Benchmark for Cu2Fe2Ge4O13 (P21/m)

Volume: lab: 11.85 Å³/atom (290 K, diffraction); 11.75 Å³/atom (170 K, diffraction); 11.85 Å³/atom (320 K, diffraction); 11.83 Å³/atom (200 K, diffraction) | calculated: r²SCAN+U 11.96 Å³/atom